HfMo3S6Te2 (space group P3m1)
functional: r2SCAN+D3(BJ)
electronic DOS in a window of about ±0.4 eV centered on the Fermi energy: 0.176 states/eV per atom
arithmetic mean of the Voigt and Reuss shear moduli: 30.26 GPa
Young's modulus (Voigt–Reuss–Hill average): 75.72 GPa
C11: 172.4 GPa
C12: 53.82 GPa
C13: 10.80 GPa

rhombohedral barium titanium oxide, +2% biaxial strain in the (10-10) plane
functional: PBEsol
remark: without LO-TO splitting
top zone-centre optical mode: 541 1/cm
measured: unstrained BaTiO3 (R3m): highest zone-centre phonon 522 cm⁻¹ (single crystal, Raman scattering)

IrCoAl2 (space group Fm-3m), on the lattice of IrRhAl2
functional: HISS
total magnetic moment per atom: 0.3 Bohr magnetons per atom

Ga3AlAs3Sb (space group R3m), +3.6% shear strain between [0001] and [1-100]
functional: GAM
remark: doubtful: the pseudopotential, basis or grid may have caused an error; without LO-TO splitting
top zone-centre optical mode: 317 1/cm

ordered Sc0.8Ga0.2N (space group R-3m)
functional: PET-MAD-S 1.6 (machine-learned potential)
C44: 121.4 GPa
Poisson's ratio (Voigt–Reuss–Hill average): 0.234
polycrystalline longitudinal sound velocity: 8.997 km/s
polycrystalline shear wave velocity: 5.302 km/s
Debye temperature from elastic wave velocities: 789.7 K

scandium orthoniobate (ScNbO4) (space group C2/m)
functional: HSE06+BSE
exciton binding energy (lowest direct state): 0.774 eV
first bright exciton energy E_X: 4.551 eV
refractive index at λ = 589 nm from the Bethe–Salpeter equation: 2.175

La6Cu2SiGeSe14 (space group P3), -3.6% uniaxial strain along [1-100], other dimensions held
functional: PBEsol
remark: without LO-TO splitting
top zone-centre optical mode: 428 1/cm

Mg2Co3Ga (space group R-3m), +1% biaxial strain in the (0001) plane
functional: PBEsol+SOC
electronic DOS in a window of about ±0.2 eV centered on the Fermi energy: 0.908 states/eV per atom
maximum spin magnetic moment on a single atom: 1.320 μB
maximum on-site orbital magnetic moment (absolute value): 0.091 μB

Ba2CuS3 (space group Immm)
functional: LDA
atomic volume: 25 Å^3/atom

AcLuS3 (space group Cmcm)
functional: PBEsol
remark: without LO-TO splitting
top zone-centre optical mode: 353 1/cm

MgCu2Zn2O5 (space group R3m)
functional: LDA
electronic DOS in a window of about ±0.2 eV centered on the Fermi energy: 0.597 states/eV per atom

Ti4SeS (space group P-6m2)
functional: PET-MAD-S 1.6 (machine-learned potential)
atomic volume: 17 Å^3/atom

CuAgZnSiS4 (space group I-4)
functional: rSCAN
electron effective mass: 0.23 m₀

Be3ZnSe4 (space group P-43m), at 10 GPa
functional: optB88-vdW
lowest optical-branch frequency at the BZ center (negative for an imaginary mode): 96.36 1/cm

La4NiPt3Zn2 (space group Cm)
functional: PET-OMat-S (machine-learned potential)
atomic volume: 23 Å^3/atom

gallium mononitride (GaN), +3% biaxial strain in the (10-10) plane, other dimensions held
functional: GAM
remark: doubtful
static relative permittivity: 13
measured: unstrained GaN (hexagonal, P63mc): static permittivity 9 (298 K)